First-principles data

r2SCANh run on gamma-WO3 finished: lattice constant a = 7.320 Å, length of lattice vector b = 7.553 Å, c lattice constant = 10.595 Å, lattice angle β = 133.11 ° [experiment: a = 7.297, b = 7.528, c = 7.68 Å (monoclinic, powder, P21/n setting, XRD Rietveld refinement, on the paper's own axes)]
PBE+D3 run on modified-fluorite RuO2 finished: average volume per atom = 9.5 A^3/atom [experiment: RuO2 (P42/mnm): volume = 10.46 Å³/atom (diffraction)]
B3LYP run on LuCoC2 (Amm2) finished: average volume per atom = 11.7 A^3/atom
revPBE run on A15 V3Si (Pm-3n) finished: average volume per atom = 13.2 A^3/atom [experiment: volume = 13.03 Å³/atom (diffraction)]
AM05 run on LiN3 (C2/m) finished: heat of formation = -0.14 eV/atom [experiment: formation enthalpy = 10.8 kJ/mol (298 K)]
RPA run on monoclinic HfO2 (P21/c), with r2SCAN cell and atomic positions finished: heat of formation = -3.78 eV/atom [experiment: formation enthalpy = -1144.7 kJ/mol (monoclinic, 298 K)]
MS2 run on double perovskite Ba2NiWO6 finished: lattice constant a = 8.048 Å [experiment: a = 8.06 Å (powder, diffraction)]
DD-r2SCANH with spin-orbit coupling run on Tl3AsSe3 (R3m), at the r2SCAN+rVV10 geometry finished: theoretical min. direct gap = 1.07 eV [experiment: band gap = 1.3 eV]